Computed values

| Compound | Space group | System | experiment | Functional | Remark | Result |
|---|---|---|---|---|---|---|
| SnGe4SeTe4 | Cm | (100) biaxial strain, ε = -2% | - | SCAN | doubtful: the gap is so narrow that the bands may be inverted | mean electron effective mass 0.20 m_e |
| Pb2ZrHfO6 | Pmm2 | +2% biaxial strain in the (001) plane, other dimensions held | - | DFT-PBEsol | - | mean electron effective mass 0.34 m_e |
| MnVNP | Cc | (001) biaxial strain, ε = +1.6% | - | DFT-PBEsol | - | longest distance from V to its first shell of neighbours 2.094 Å; strain normal to the (001) plane -1.617 % |
| BiMn2SbO6 | R3 | +1.5% biaxial strain in the (0001) plane | - | DFT-PBEsol | - | net magnetic moment 0.80 μB/atom |
| intermetallic PdCu5Sn2 | Pm | uniaxial strain ε = -0.5% along [100] | - | SevenNet-0 (machine-learned potential) | - | volume 14.8 Å³/atom |
| SiSn | P6_3mc | - | - | DFT-PBE | - | density 4.371 g/cm³; mean distance to the nearest neighbour 2.622 Å; lattice constant a 4.275 Å; lattice constant c 7.047 Å; mean distance from the Sn site to its 4 nearest neighbours 2.626 Å |
| nickel indium antimonide Ni3In2Sb2 | C2/m | (001) biaxial strain, ε = -1.5% | - | DFT-PBEsol | - | volume 17.4 Å³/atom |
| HgSiO3 | C2/m | in the HgGeO3 lattice | - | DFT-PBEsol | - | mean distance to the nearest neighbour 1.864 Å; mean distance from the Si site to its 6 nearest neighbours 1.871 Å |
| EuZn2PAs | P3m1 | [11-20], [1-100] shear strain component = +2.4% | - | DFT-PBE | doubtful | density of states within about 0.2 eV of the Fermi level 0.365 states/eV per atom; spin polarisation near the Fermi level 84.43 % |
| In3Al2As4P | R3m | - | - | DFT-PBE | doubtful: the gap is so narrow that the bands may be inverted | mean electron effective mass 0.03 m_e |
| ScMn4Al8 | I4/mmm | +0.5% uniaxial strain along [100] | - | WC | - | density of states within about 0.4 eV of the Fermi level 0.667 states/eV per atom |
| aluminum gallium selenide Al3GaSe6 | R3 | - | - | DFT (LDA) | doubtful: the gap is so narrow that the bands may be inverted | mean electron effective mass 0.05 m_e |
| Sr2ZnH6 | I4/mmm | - | - | PET-MAD-S 1.6 (machine-learned potential) | - | lowest optical phonon at the zone centre (negative if imaginary) -326.3 cm⁻¹ |
| Ge3SiO8 | Cmmm | (001) biaxial strain, ε = +2% | - | HSE06@PBE | - | theoretical smallest direct gap 3.936 eV |
| tungsten molybdenum telluride WMo3Te8 | Pmm2 | - | - | DFT-r2SCAN | - | theoretical band gap 0.86 eV |
| niobium titanium silicide NbTi3Si4 | Pmmm | (001) biaxial strain, ε = -1.2% | - | DFT-PBE | - | density of states within about 0.2 eV of the Fermi level 0.541 states/eV per atom |
| calcium titanium vanadium oxide Ca2Ti4V2O13 | C2/m | - | - | PBE+U | - | volume 12.5 Å³/atom |
| yttrium indium oxide (YInO3) | R3c | - | YInO3 (P63cm): volume = 13.86 Å³/atom (diffraction) | MACE-MPA-0 (machine-learned potential) | - | volume 14.1 Å³/atom |
| C | - | sheet, +1% biaxial strain in its plane | - | MACE-MPA-0 (machine-learned potential) | - | energy relative to the unstrained cell 5.326 meV/atom; mean in-plane stress, positive in tension 3.238 N/m |
| GaBNP | P-6m2 | (0001) biaxial strain, ε = -2.4% | - | RPBE+D3 | - | theoretical smallest direct gap 0.517 eV |
| cobalt nickel germanide CoNi2Ge6 | I4/mmm | - | - | DFT-PBE | - | volume 15.6 Å³/atom |
| Mo2Cr2CN3 | P3m1 | +0.5% biaxial strain in the (10-10) plane | - | DFT-PBE | doubtful | volume 9.3 Å³/atom |
| cobalt aluminide (CoAl) | P2_13 | - | - | DFT-PBE | - | volume 12.0 Å³/atom |
| ScZrMnCo | P4mm | - | - | DFT (LDA) | - | volume 14.7 Å³/atom |
| CrFeB4 | P-6m2 | -1% uniaxial strain along [1-100] | - | DFT-PBEsol | - | mean transverse strain 0.287 % |
| CaF2-type cobalt disilicide | - | (001) biaxial strain, ε = +1% | - | SevenNet-l3i5 (machine-learned potential) | - | lowest optical phonon at the zone centre (negative if imaginary) 281.6 cm⁻¹ |
| GeC3O8 | C2 | - | - | HSE06@PBE | - | theoretical band gap 6.03 eV |
| tantalum tungsten carbide TaWC2 | P-6m2 | - | - | DFT-PBE | - | density of states within about 0.2 eV of the Fermi level 0.389 states/eV per atom; mean Fermi velocity 6.420 10⁵ m/s |
| Mo3Al5 | Pmmm | - | - | DFT-PBEsol | - | density 5.901 g/cm³; mean distance to the nearest neighbour 2.650 Å; lattice constant a 3.564 Å; lattice constant b 4.130 Å; lattice constant c 8.082 Å; mean distance from the Mo site to its 12 nearest neighbours 2.779 Å |
| alpha-sodium aluminate | - | (0001) biaxial strain, ε = +2.4% | - | DFT-PBEsol | - | mean electron effective mass 0.37 m_e |
| phi-AgIn2 | I4/mcm | +3.6% biaxial strain in the (100) plane | unstrained AgIn2 (tetragonal, I4/mcm): a = 6.869, c = 5.604 Å | DFT-PBEsol | - | lattice constant c 5.791 Å; density 8.397 g/cm³; mean distance to the nearest neighbour 2.923 Å; shortest distance from In to its first shell of neighbours 2.937 Å; longest distance from In to its first shell of neighbours 3.759 Å; strain normal to the (100) plane -3.980 % |
| HgZnSSe | R3m | (0001) biaxial strain, ε = +1% | - | DFT-PBEsol | - | strain normal to the (0001) plane -0.778 % |